First-principles data

Compound; Space group; System; experiment; Functional; Remark; Result
MgReSbBi; I4/mmm; at 2 GPa; -; optB88-vdW; -; cell volume per atom 23.3 A^3/atom
Zr2Fe4SnC; P4/mmm; -; -; rSCAN; doubtful; electronic density of states near the Fermi level (within about 0.2 eV) 0.091 states/eV per atom
Cs2ClBr; P4/mmm; +1.2% biaxial strain in the (001) plane; -; LDA; -; cell volume per atom 34.4 A^3/atom
IrCoNiSi6; I4mm; -1.5% biaxial strain in the (001) plane; -; PET-MAD-S 1.6 (machine-learned potential); -; cell volume per atom 13.4 A^3/atom
Zn2SiO4; I-42d; -; Zn2SiO4 (willemite, R-3): band gap = 5.4 eV; PBEsol; -; calculated band-gap energy 2.71 eV
Sr2PtO2S2; Imm2; +1% uniaxial strain along [001], other dimensions held; -; MACE-MPA-0 (machine-learned potential); -; "strain energy 0.753 meV atom⁻¹; uniaxial stress (tension positive) 1.165 GPa"
CoPO4; P3_121; -; -; PET-OMat-S (machine-learned potential); -; cell volume per atom 14.2 A^3/atom
HfGeTe4; Cmc2_1; -; volume = 29.03 Å³/atom (290 K, diffraction); PET-OMAD-S+D3(BJ) (machine-learned potential); -; cell volume per atom 26.2 A^3/atom
BiInSe3; -; 2D sheet, +3.6% uniaxial strain in its plane, at right angles to a shortest lattice vector; -; SevenNet-0 (machine-learned potential); -; "strain energy 3.696 meV atom⁻¹; 2D uniaxial stress σ (positive in tension) 0.633 N/m"
Fe6PtNi5; P4/mmm; -0.8% uniaxial strain along [110]; -; PBE; -; mean transverse normal strain 0.311 %
SrCdAsBr; Pmm2; -; -; PBEsol; -; "lattice parameter a 4.519 Å; lattice constant b 6.048 Å; unit-cell parameter c 4.347 Å; density 4.960 g/cm³; average nearest-neighbor distance 2.830 Å"
Ni4GeSi3; Pm; at 16 GPa; -; PBE; -; "lattice parameter a 5.096 Å; lattice constant b 3.333 Å; unit-cell parameter c 5.452 Å; density 7.023 g/cm³; average nearest-neighbor distance 2.258 Å"
CoFe; R-3m; -; CoFe (Pm-3m): volume = 11.66 Å³/atom (diffraction); PBEsol; -; cell volume per atom 10.8 A^3/atom
GaB7N8; Imm2; at 1.5 GPa; -; GFN1-xTB (tight binding); -; calculated Eg^dir 1.168 eV
chalcopyrite AgAlS2; I-42d; -; band gap = 3.13 eV (single crystal, room-temperature gap); revPBE+D3(BJ); -; calculated band-gap energy 1.97 eV
3C-SiC; F-43m; +2% uniaxial strain along [001], other dimensions held; -; Tersoff (force field); -; softest optical mode frequency at q = 0 (negative if unstable) 941.5 1/cm